Ca2N in R-3m, (11-20) surface, 8.9 Å film | PBEsol | work function: 2.36 eV; vs experiment: Ca2N (R-3m): work function = 3.5 eV (photoemission)
Zr4C3N in #221 | PBE (remark: doubtful: it includes the strain energy of another functional's geometry) | energy of mixing from ZrN and ZrC in the Fm-3m structure: -42.73 meV/atom
GeSiO4 in P21212, Ga substituting for Ge, 1 in 4 | PBE | substitution energy: 1.12 eV
L10 ZnNi(110) slab in #123, d_slab = 11.5 Å | PBEsol | density of states within about 0.2 eV of the Fermi level: 0.443 states/eV per atom
Hf2ZrCN2 in P3m1, B substituting for C, 1 in 4 | PBEsol | lattice constant a: 3.235 Å | lattice constant c: 7.900 Å | mean distance from the doped site to its 6 nearest neighbours: 2.297 Å | change in volume per atom: 0.988 %
SnSrO3 in #148, Al incorporated on the Sn sublattice (AlSn), sublattice concentration 1/6 | PBEsol | net spin moment of the cell: 1 μB | largest spin moment on one atom: 0.143 μB
TiZrN2(010) slab in #59, d_slab = 4.4 Å | PBEsol | density of states within about 0.2 eV of the Fermi level: 0.488 states/eV per atom
MoNbS2Se2 in #156, neutral Se vacancy (VSe) (site 2 of 4), 36 atoms per supercell, pure elements as reference | r²SCAN+D3(BJ) | formation energy: 3.24 eV
GaBAsSb in #160, neutral As-on-Sb antisite defect (AsSb), calculated in a cell of 28 atoms | LDA | mean outward shift of the defect site's first shell of neighbours: -0.125 Å | largest shift of a host atom: 0.126 Å
NiCo2Si6(100) slab in #139, d_slab = 3.8 Å | LDA | work function: 4.86 eV
A15 SnNb3, neutral Sn-on-Nb antisite defect (SnNb), 32-site supercell, μ_Sn at the Sn-rich limit | r2SCAN | formation energy: 0.06 eV
TaInS2Se2(001) slab in #14, d_slab = 9.5 Å | r2SCAN | electron affinity: 4.74 eV
SrSi2(001) slab in #212, d_slab = 9.7 Å | r2SCAN | work function: 3.58 eV
Al5Zn3 in #10, Ga incorporated on the Zn sublattice (GaZn) (next to 8 Al and 4 Zn), sublattice concentration 1/12 | r2SCAN | lattice constant a: 4.804 Å | lattice constant b: 2.805 Å | lattice constant c: 9.204 Å | mean distance from the doped site to its 12 nearest neighbours: 2.818 Å | change in volume per atom: 0.420 %
MnHf2 in #227, Co incorporated on the Mn sublattice (CoMn), sublattice concentration 1/8 | PBEsol | density of states within about 0.4 eV of the Fermi level: 0.910 states/eV per atom
MoWO6 in #31, freestanding sheet, 1 layer thick | PBE (remark: doubtful) | ionization energy: 8.13 eV
In5PAs4 in #119 | PBEsol | shear modulus (Hill average): 27.38 GPa | Young's modulus (Hill average): 70.92 GPa | elastic constant C11: 100.3 GPa | elastic constant C12: 27.24 GPa | elastic constant C13: 45.69 GPa | elastic constant C33: 80.95 GPa
BiSbTe3, As incorporated on the Te sublattice (AsTe) (next to 2 Bi and 4 Sb) in a sheet, As doping level: 16.7% | revPBE | calculated widest gap near the Fermi level: 0.562 eV | calculated gap between filled and empty levels: 0.000 eV
rock salt NaCl(110) slab, d_slab = 15.8 Å | PBEsol | ionization energy: 6.25 eV; vs experiment: NaCl (Fm-3m): ionisation energy = 8.54 eV (photoelectric threshold)
AlIn2ScO6 in #146, Zn incorporated on the Al sublattice (ZnAl), sublattice concentration 1/4 | PBE | net spin moment of the cell: 0.999 μB | largest spin moment on one atom: 0.097 μB
As4Se3S3, sheet | PET-OMat-S+D3(BJ) (machine-learned potential) | energy of mixing from As2S3 and As2Se3 as such sheets: 2.601 meV/atom
TiMoS4 in Pm, sheet, 1 layer | PBE+D3(BJ) | formation energy: -0.98 eV per atom
Co2Mg in #194, Pt incorporated on the Co sublattice (PtCo) (site 2 of 2), sublattice concentration 1/24 | PBEsol | lattice constant a: 4.771 Å | lattice constant c: 7.770 Å | mean distance from the doped site to its 6 nearest neighbours: 2.505 Å | change in volume per atom: 1.516 %
TiHfSe4 in #164, neutral O in an interstitial position (O_i), 24 atoms per supercell, pure elements as reference | PBE+D3(BJ) | formation energy: -0.99 eV